Simulation summary

crystal	space group	system	method	remark	result	measured
ZnAu2PtSc4	R-3m	-	LDA (VWN)	-	mean density of states in a window of roughly ±0.4 eV centred on EF 0.766 states/eV per atom	-
Pt11W3	Pm	neutral platinum vacancy defect (site 2 of 6), 28-atom cell, Pt-rich	r2SCAN	-	defect formation enthalpy ΔHf 1.58 eV	-
Ga3Zn3V	R-3m	lithium incorporated on the zinc sublattice, 1 in 12	HISS+SOC	-	mean density of states in a window of roughly ±0.4 eV centred on EF 0.208 states/eV per atom	-
NbTa2CN2	P3m1	boron incorporated on the nitrogen sublattice (next to 6 Ta), 1 in 8	r2SCAN	-	lattice parameter a 2.998 Å; lattice constant c 8.614 Å; ⟨dNN⟩ (dopant site, 6-fold coordination) 2.259 Å; atomic volume change ΔΩ/Ω0 1.446 %	-
PtNb	P4/mmm	manganese incorporated on the niobium sublattice, 1 in 16	r2SCAN+rVV10	doubtful: it includes the strain energy of another functional's geometry	ΔE_sub 0.59 eV	-
RbGeSbBr6	P312	neutral bromine vacancy defect, 27-atom cell, from the pure elements	LDA	doubtful: it includes the strain energy of another functional's geometry	defect formation enthalpy ΔHf 2.65 eV	-
Sn2Ru	I4/mcm	gold incorporated on the tin sublattice, 1 in 16	PBEsol	-	mean density of states in a window of roughly ±0.4 eV centred on EF 0.667 states/eV per atom	-
SnMn3N	Cmcm	-	BEEF-vdW	-	mean density of states in a window of roughly ±0.4 eV centred on EF 0.830 states/eV per atom; spin polarization near the Fermi level -28.83 %; highest spin moment of any atom 2.519 μB	SnMn3N (Pm-3m): ordered moment = 2.5 μB (powder, for Mn, 250 K, neutron diffraction)
Hf3Co2Ni4Si6	C2/m	Pt substituting for Ni (site 1 of 2), 1 in 12	PBEsol	-	ΔE_sub 0.00 eV	-
NiIrY2	P2_1/m	(010) surface, 4.1 Å film	HISS+SOC	doubtful: it includes the strain energy of another functional's geometry	surface energy 1.42 J/m²	-
GaCo4Y2Ge3	P-4m2	silicon incorporated on the gallium sublattice, 1 in 4	r2SCAN	-	lattice parameter a 3.983 Å; lattice constant c 9.711 Å; ⟨dNN⟩ (dopant site, 4-fold coordination) 2.288 Å; atomic volume change ΔΩ/Ω0 -0.473 %	-
SnNbS3Se	Pm	-	r2SCAN+D3(BJ)	-	lattice parameter a 5.869 Å; cell parameter along the b axis 3.566 Å; lattice constant c 6.550 Å; D_calc 4.686 g/cc; mean nearest-neighbor separation 2.495 Å; nearest-neighbor distance averaged over S atoms 2.458 Å	-